Computed values

[DFT-r2SCAN] CaGeP2O8 in C2/c, neutral calcium vacancy (V_Ca), calculated in a cell of 48 atoms: calculated widest gap near the Fermi level = 5.055 eV, calculated gap between filled and empty levels = 0.000 eV
[B3PW91] BaLaCuTe3 in Pnma, substitutional selenium impurity at the tellurium site (Se_Te) (site 2 of 3), doped with 4.17% selenium (remark: doubtful: differences from other cells or methods may come from unequal k-meshes, smearings or other settings): calculated widest gap near the Fermi level = 1.851 eV, calculated gap between filled and empty levels = 1.851 eV
[HISS] Cd4S3Se in P-4m2, neutral sulfur vacancy (V_S) (site 2 of 2), calculated in a cell of 32 atoms: calculated widest gap near the Fermi level = 2.322 eV, calculated gap between filled and empty levels = 2.322 eV
[DFT-HSE06] CdZnO2 in Cmmm, substitutional aluminum impurity at the cadmium site (Al_Cd), 1/8 substitution: calculated widest gap near the Fermi level = 1.525 eV, calculated gap between filled and empty levels = 0.000 eV
[DD-r2SCANH] Pb3SnSSe3 in P1: calculated widest gap near the Fermi level = 0.612 eV, calculated gap between filled and empty levels = 0.612 eV
[DFT-HSE06] wurtz-stannite MgCu2SiS4, substitutional antimony impurity at the silicon site (Sb_Si), 1/4 substitution: calculated widest gap near the Fermi level = 1.295 eV, calculated gap between filled and empty levels = 0.742 eV, net spin moment of the cell = 1 μB, largest spin moment on one atom = 0.174 μB; vs measured: undoped MgCu2SiS4 (Pmn21): band gap 3.2 eV (powder, UV/Vis/NIR diffuse reflectance)
[DFT-HSE06] KLi6BiO6 in R-3m, neutral oxygen vacancy (V_O), calculated in a cell of 28 atoms: calculated widest gap near the Fermi level = 1.948 eV, calculated gap between filled and empty levels = 1.948 eV
[r2SCANh] Ge3Si in R3m: calculated widest gap near the Fermi level = 1.240 eV, calculated gap between filled and empty levels = 1.240 eV
[SCAN0] Y2Sc3InN6 in Pmm2, neutral Y vacancy (site 1 of 2), 24-atom cell (remark: doubtful: the moment doesn't fit the electron count, so bands are partly filled on this k-mesh): calculated widest gap near the Fermi level = 0.743 eV, calculated gap between filled and empty levels = 0.000 eV, net spin moment of the cell = 2.5 μB, largest spin moment on one atom = 0.488 μB
[DFT-HSE06] ZnSiPAs in I212121: calculated widest gap near the Fermi level = 1.803 eV, calculated gap between filled and empty levels = 1.803 eV
[DFT-HSE06] KZn2BO3Br2 in R32: calculated widest gap near the Fermi level = 5.347 eV, calculated gap between filled and empty levels = 5.347 eV; vs measured: optical gap 5.93 eV (UV absorption)
[DFT-PBEsol] alpha-arsenic telluride in C2/m: calculated widest gap near the Fermi level = 0.370 eV, calculated gap between filled and empty levels = 0.370 eV; vs measured: band gap 1.0 eV (298 K)
[DFT-r2SCAN] tetragonal zircon bismuth vanadate, substitutional erbium impurity at the bismuth site (Er_Bi), 1/6 substitution (remark: doubtful): calculated widest gap near the Fermi level = 1.329 eV
[HSE06+D3(BJ)] Ga11GeSe6S6 in P3, intermediate pair configuration: calculated widest gap near the Fermi level = 1.696 eV, calculated gap between filled and empty levels = 1.696 eV
[HISS] molybdenum trioxide-II in P21/m, substitutional indium impurity at the molybdenum site (In_Mo), 1/8 substitution: calculated widest gap near the Fermi level = 3.116 eV, calculated gap between filled and empty levels = 3.116 eV, net spin moment of the cell = 3 μB, largest spin moment on one atom = 1.680 μB; vs measured: undoped MoO3 (Pnma): band gap 2.9 eV (crystalline)
[DD-r2SCANH] In7GaP7As in Pm: calculated widest gap near the Fermi level = 1.397 eV, calculated gap between filled and empty levels = 1.397 eV
[DFT-HSE06] LaZr2NbO8 in C2, neutral Zr vacancy (8-fold site), 24-atom cell: calculated widest gap near the Fermi level = 4.350 eV, calculated gap between filled and empty levels = 4.350 eV
[HISS] Al6N5As in R3, Si substituting for As, 1 in 4: calculated widest gap near the Fermi level = 1.983 eV, calculated gap between filled and empty levels = 1.522 eV, net spin moment of the cell = 1 μB, largest spin moment on one atom = 0.260 μB
[DFT-PBEsol] InMnVF6 in P312, neutral fluorine self-interstitial (F_i), calculated in a cell of 27 atoms: calculated widest gap near the Fermi level = 0.839 eV, calculated gap between filled and empty levels = 0.000 eV
[DFT-PBEsol] Al4P2AsSb in Amm2, neutral antimony-on-phosphorus antisite defect (Sb_P), calculated in a cell of 48 atoms: calculated widest gap near the Fermi level = 0.399 eV, calculated gap between filled and empty levels = 0.399 eV
[BEEF-vdW] SnGe3O8 in P2/m: calculated widest gap near the Fermi level = 1.470 eV, calculated gap between filled and empty levels = 1.470 eV
[DFT-PBEsol] triclinic CaGe2O5, substitutional selenium impurity at the oxygen site (Se_O) (site 3 of 5), doped with 3.33% selenium (remark: doubtful: the cell isn't fully relaxed): calculated widest gap near the Fermi level = 2.139 eV, calculated gap between filled and empty levels = 2.139 eV
[r2SCAN+SOC] Pt3TeS4Se, 2D sheet: calculated widest gap near the Fermi level = 1.542 eV, calculated gap between filled and empty levels = 1.542 eV
[DFT-HSE06] zinc cyanamide in I-42d, substitutional gallium impurity at the zinc site (Ga_Zn), 1/12 substitution: calculated widest gap near the Fermi level = 2.681 eV, calculated gap between filled and empty levels = 1.391 eV, net spin moment of the cell = 1 μB, largest spin moment on one atom = 0.208 μB; vs measured: undoped ZnCN2 (I-42d): band gap 4.32 eV (indirect gap)
[DFT-HSE06] Hf2TiS6, neutral sulfur vacancy (V_S) in a sheet, calculated in a cell of 36 atoms (remark: doubtful): calculated widest gap near the Fermi level = 1.094 eV
[DFT-HSE06] Sc3Ga3Al2N8 in P-4, neutral aluminum vacancy (V_Al) (site 1 of 2), calculated in a cell of 32 atoms (remark: doubtful: the cell, or its vacuum, may be too small for this result): calculated widest gap near the Fermi level = 1.717 eV
[r2SCAN0] MgCu2SnTe4 in I-42m, substitutional lead impurity at the tin site (Pb_Sn), 1/4 substitution (remark: doubtful): calculated widest gap near the Fermi level = 0.991 eV
[DFT-HSE06] tritin tetroxide in P21/c, substitutional silicon impurity at the tin site (Si_Sn) (3-fold site), 1/12 substitution: calculated widest gap near the Fermi level = 1.856 eV, calculated gap between filled and empty levels = 1.856 eV; vs measured: Sn3O4 (P21/c): band gap 2.46 eV (powder, nanostructure, UV-vis diffuse reflectance)
[DFT-HSE06] AlB4N5 in I-4: calculated widest gap near the Fermi level = 5.305 eV, calculated gap between filled and empty levels = 5.305 eV
[GAM] Cs2NaMnH6 in P-3m1, neutral hydrogen vacancy (V_H), calculated in a cell of 30 atoms: calculated widest gap near the Fermi level = 1.352 eV, calculated gap between filled and empty levels = 0.000 eV
[DFT-HSE06] Cd8S5Te3 in Cm, N substituting for S (site 5 of 5), 1 in 10: calculated widest gap near the Fermi level = 0.765 eV, calculated gap between filled and empty levels = 0.000 eV
[PBE0-1/3] LaHfNO2 in I212121, substitutional phosphorus impurity at the nitrogen site (P_N), 1/6 substitution: calculated widest gap near the Fermi level = 4.012 eV, calculated gap between filled and empty levels = 4.012 eV; vs measured: undoped LaHfNO2 (Pnma): band gap 3.35 eV